cubic Sn2Pd (space group Fm-3m), neutral antisite palladium on the tin sublattice, 24-atom cell, Sn-rich / DFT-HSE06 (remark: doubtful: it includes the strain energy of another functional's geometry) / E_form: 1.2 eV
tetragonal Al3Sc5 (space group I4/mmm) / DFT-PBEsol / cell volume per atom: 20 Å³/atom
tetragonal PdNb2Si2 (space group P4/mbm), (101) facet, 12.7 Å film / DFT-r2SCAN / average nearest-neighbor distance ⟨d_NN⟩: 2.453 Å / geometric slab thickness excluding atomic radii: 11.90 Å / shortest interatomic distance: 2.334 Å
tetragonal Ag4Y3Mg (space group P4/mmm), neutral magnesium vacancy, 32-atom cell / HSE12 / D(E) averaged from about 0.4 eV below to about 0.4 eV above E_F: 0.564 states/eV per atom
MgFeAlO4 (space group Imma) / DFT-PBEsol (remark: not the ground state) / Debye temperature Θ_D from the average sound velocity: 714.7 K; vs measured: MgFeAlO4 (spinel, Fd-3m): Debye temperature = 500 K
cubic GaNi2V (space group Fm-3m), (110) facet, 8.1 Å film / DFT-r2SCAN / average nearest-neighbor distance ⟨d_NN⟩: 2.394 Å / geometric slab thickness excluding atomic radii: 6.285 Å / shortest interatomic distance: 2.367 Å
orthorhombic Ni3Fe2Mn (space group Amm2), (010) facet, 6.9 Å film / DFT-HSE06 / D(E) averaged from about 0.2 eV below to about 0.2 eV above E_F: 0.208 states/eV per atom / near-E_F spin polarization: 10.94 % / maximum spin magnetic moment on a single atom: 4.161 μB
orthorhombic NiGe (space group Pnma), (001) facet, 11.5 Å film / DFT-PBEsol / calculated energy gap: 0.0 eV
monoclinic CuPd2Mg (space group C2/m), lithium-on-copper substitution, 1 in 8 / DFT-PBEsol / substitution energy E_sub: -0.4 eV
NbWO4 (space group I41md) / DFT-PBEsol / C33: 411.8 GPa / C44: 113.9 GPa / Poisson's ratio (Hill): 0.329 / speed of sound (longitudinal, polycrystalline): 7.140 km s⁻¹ / polycrystalline transverse sound velocity: 3.604 km s⁻¹ / Debye temperature Θ_D from the average sound velocity: 535.6 K
BaPt4Si4 (space group I4/m), (100) surface, 4.2 Å film / optPBE-vdW / work function φ: 4.7 eV
tetragonal WAs (space group I4_1md), (110) facet, 4.7 Å film / DFT-PBEsol / D(E) averaged from about 0.2 eV below to about 0.2 eV above E_F: 0.594 states/eV per atom
Ca2Al2O5 (space group Fmmm), Ga substituting for Al (4-fold site), 1 in 8 / DFT-PBEsol / substitution energy E_sub: 2.7 eV
SiO2 (space group P1) / DSH / calculated width of the largest electronic gap close to E_F: 11.18 eV / calculated occupied-unoccupied gap: 11.18 eV; vs measured: SiO2 (phase not stated): band gap = 9.0 eV (indirect)
tetragonal Bi3Mg4Rb (space group P4/mmm), neutral magnesium vacancy, 32-atom cell / PBEsol+D3(BJ) / calculated width of the largest electronic gap close to E_F: 0.244 eV / calculated occupied-unoccupied gap: 0.000 eV
hexagonal Co3Mn (space group P-6m2), (11-20) facet, 7.3 Å film / DFT-r2SCAN (remark: doubtful) / surface formation energy: 1.8 J/m²
cubic Fe4TaSc (space group F-43m), neutral tantalum vacancy, 24-atom cell / DFT-HSE06 / D(E) averaged from about 0.4 eV below to about 0.4 eV above E_F: 0.516 states/eV per atom / near-E_F spin polarization: -14.83 % / total spin moment per cell: 32.68 μB / maximum spin magnetic moment on a single atom: 2.842 μB
tetragonal Ti2Te (space group I4/mmm), (101) facet, 13.0 Å film / DFT-r2SCAN / work function φ: 2.7 eV
tetragonal InAgLa4 (space group P4/mmm), (110) facet, 11.1 Å film / DFT-r2SCAN / average nearest-neighbor distance ⟨d_NN⟩: 3.271 Å / geometric slab thickness excluding atomic radii: 8.824 Å / shortest interatomic distance: 3.185 Å
triclinic SeS (space group P1), antimony-on-selenium substitution (site 1 of 3), 1 in 12 / DFT (LDA) / calculated width of the largest electronic gap close to E_F: 0.712 eV / calculated occupied-unoccupied gap: 0.000 eV
tetragonal AgScY2 (space group P4/mmm) / SevenNet-0 (machine-learned potential) / E_f: -0.2 eV/atom
rhombohedral Al3NiPt2 (space group R3m) / DFT-PBEsol / D(E) averaged from about 0.4 eV below to about 0.4 eV above E_F: 0.501 states/eV per atom / G_VRH: 20.28 GPa / VRH Young's modulus: 58.15 GPa / C11: 165.4 GPa / C12: 135.9 GPa / C13: 128.9 GPa
cubic AgMgP (space group F-43m) / DFT-HSE06 / E_f: -0.4 eV/atom
tetragonal CsO4Br (space group I4_1/amd), (001) facet, 7.4 Å film / r2SCAN+D3(BJ) / calculated direct band gap: 4.493 eV
rhombohedral Al3Ga4P3As4 (space group R3m), neutral arsenic vacancy (site 3 of 4), 42-atom cell / DFT (LDA) (remark: doubtful: the moment doesn't fit the electron count, so bands are partly filled on this k-mesh) / total spin moment per cell: 0.778 μB / maximum spin magnetic moment on a single atom: 0.062 μB
demicheleite-(I) (BiSI), neutral bismuth vacancy, 24-atom cell / rev-vdW-DF2 / calculated width of the largest electronic gap close to E_F: 0.684 eV / calculated occupied-unoccupied gap: 0.101 eV; vs measured: undoped BiSI (Pnma): band gap = 1.5 eV (powder, room-temperature diffuse reflectance)
Zn2Pd3Pt2, slab cut parallel to the (100) plane, about 13 Å thick (on the ordered crystal's own axes) / vdW-DF-cx / work function φ: 4.6 eV
monoclinic Al2Sc3YN6 (space group P2/m), neutral scandium vacancy (site 2 of 2), 24-atom cell / MS1 (remark: doubtful: the moment doesn't fit the electron count, so bands are partly filled on this k-mesh) / total spin moment per cell: 2.319 μB / maximum spin magnetic moment on a single atom: 0.280 μB
GaAlNP (space group Pmn21) / PET-OMat-S (machine-learned potential) / G_VRH: 60.57 GPa / VRH Young's modulus: 152.2 GPa / Poisson's ratio (Hill): 0.256 / empirically estimated Vickers hardness: 9.147 GPa
ZrPd3 (space group I4/mmm) / DFT-PBEsol / D(E) averaged from about 0.4 eV below to about 0.4 eV above E_F: 0.477 states/eV per atom
AgCuF3 (space group Pnma), (100) surface, 5.5 Å film / WC (remark: doubtful) / net magnetization: 0.0 Bohr magnetons per atom
tetragonal IrFeO4 (space group I4_1md), gallium-on-iron substitution, 1 in 4 / r2SCAN+rVV10 (remark: doubtful: the cells may be in different spin or electronic states, so their differences needn't come from the stated change) / total spin moment per cell: 1.875 μB